Simulation summary

rhombohedral Nb$_3$Mo$_4$ intermetallic (R-3, rhombohedral); MACE-MPA-0 (machine-learned potential); c$_{44}$: 126.0 GPa; ν$_{VRH}$: 0.366
tetragonal niobium palladium silicide (Nb$_2$PdSi$_2$) (P4/mbm, tetragonal), (100) surface, 19.1 Å film; DFT (r2SCAN); surface energy: 2.48 J/m2
Zr3C2Si (P63/mmc), neutral O interstitial, 36-atom cell, from the pure elements; hybrid DFT (HSE06) (remark: doubtful: it includes the strain energy of another functional's geometry); energy of formation: -2.99 eV
tetragonal HfCo$_2$Ga$_5$ intermetallic (I4/mmm, tetragonal), (100) surface, 7.8 Å film; DFT-PBEsol; vacuum work function: 4.57 eV
γ-GaSe (R3m, rhombohedral); HSE06+D3(BJ); theoretical largest eigenvalue gap in the neighborhood of the Fermi level: 1.859 eV; theoretical E$_{LUMO}$ − E$_{HOMO}$: 1.859 eV [experimental value: band gap = 2.01 eV (295 K, photoluminescence peak)]
monoclinic Cs$_2$TiF$_4$Cl$_2$ (C2/m, monoclinic); DFT-PBEsol; E$_f$: -2.84 eV/atom
(11-20) rhombohedral ordered CdS$_{0.4}$Se$_{0.6}$ surface (R3m, rhombohedral), 4.2 Å film; DFT-PBEsol; theoretical band gap: 1.97 eV
orthorhombic mercury selenide (HgSe) (Pnma, orthorhombic), nanosheet, 3 layers; HISS; electron affinity: 4.43 eV
orthorhombic La$_5$PdCu$_2$ intermetallic (Fmmm, orthorhombic), neutral Cu$_{Pd}$ center, 32-atom cell; DFT (r2SCAN); average DOS within approximately ±0.4 eV of the Fermi level: 1.173 states/eV per atom
monoclinic CsFeI$_2$Br (C2/m, monoclinic); DFT (r2SCAN); arithmetic mean of the Voigt and Reuss shear moduli: 3.54 GPa; Hill-averaged Young's modulus: 9.22 GPa; ω$_{max}$(Γ) of the simulation cell: 244.7 cm-1; largest local spin magnetic moment μ$_{spin}$: 3.481 μ_B; ν$_{VRH}$: 0.303; aggregate compressional wave velocity V$_P$: 1.752 km s⁻¹
Hf5Te4 (I4/m), (110) surface, 7.5 Å film; hybrid DFT (HSE06); theoretical band gap: 0.00 eV
L12 FePd$_3$ (Pm-3m, cubic), Ag$_{Pd}$ center, 1 in 24; HSE12; average DOS within approximately ±0.4 eV of the Fermi level: 0.307 states/eV per atom; spin polarization near E$_F$: -17.63 %; total magnetization of the cell: 36.22 μ_B; largest local spin magnetic moment μ$_{spin}$: 3.914 μ_B
monoclinic Ba$_3$Zn$_2$SnPb$_3$ intermetallic (Cm, monoclinic); PET-OMAD-S (machine-learned potential); arithmetic mean of the Voigt and Reuss shear moduli: 16.48 GPa; Hill-averaged Young's modulus: 40.98 GPa; ω$_{max}$(Γ) of the simulation cell: 146.3 cm-1; ν$_{VRH}$: 0.243; aggregate compressional wave velocity V$_P$: 2.538 km s⁻¹; isotropic aggregate V$_S$: 1.478 km s⁻¹
SrCuAs (P4/nmm); hybrid DFT (HSE06); theoretical band gap: 0.18 eV
trigonal europium zinc antimonide (EuZn$_2$Sb$_2$) (P-3m1, trigonal), Cu$_{Zn}$ center, under -2% of biaxial strain in the (0001) plane (on the ordered crystal's own axes), 1 in 12; hybrid DFT (HSE06); average DOS within approximately ±0.4 eV of the Fermi level: 0.144 states/eV per atom; spin polarization near E$_F$: 35.37 %; total magnetization of the cell: 41.48 μ_B; largest local spin magnetic moment μ$_{spin}$: 6.909 μ_B
orthorhombic Zr$_3$Pt$_3$ZnAl$_2$ intermetallic (Amm2, orthorhombic); PET-OMat-S (machine-learned potential); softest optical mode frequency at q = 0 (negative if unstable): 93.88 cm-1